DFT results

Experimentally, Sn (I41/amd) has a volume of 27.05 Å³/atom (diffraction). According to MS-B86bl, white tin (tin) has a mean atomic volume of 27.3 A^3/atom.
According to r2SCAN+D3(BJ), Zn4Ag2Au4SrBa [C2/m] has a mean atomic volume of 20.9 A^3/atom.
According to optB88-vdW, Au2SrBaSi4P6 [Pm] has a mean atomic volume of 23.2 A^3/atom.
According to HSE06 hybrid DFT, AuMo [P21/m] has a mean atomic volume of 16.8 A^3/atom.
At the r2SCAN meta-GGA level, W3RuO8 [Immm] shows a mean atomic volume of 11.0 A^3/atom.
At the vdW-DF3-opt2 level, VCo2Si2 [I4/mmm] shows a mean atomic volume of 12.2 A^3/atom.
According to r2SCAN+rVV10, ZnGeS2 [R3m] has a mean atomic volume of 20.8 A^3/atom.
According to r2SCAN meta-GGA, MoSi2-type Au2Al has a mean atomic volume of 16.4 A^3/atom.
Experiment gives Ba2SnO4 (I4/mmm) a volume of 16.17 Å³/atom (diffraction). According to r2SCAN meta-GGA, Ruddlesden-Popper Ba2SnO4 [I4/mmm] has a mean atomic volume of 16.5 A^3/atom.
According to GFN1-xTB (tight binding), Si3C2 [Cm] (-1.6% biaxial strain in the (001) plane) has a mean atomic volume of 12.7 A^3/atom.
At the SCAN+rVV10 level, Ti6Hf3CN2 [C2/m] shows a mean atomic volume of 14.8 A^3/atom.
According to HSE06 hybrid DFT, Hf2CoN [Cmcm] has a mean atomic volume of 13.7 A^3/atom.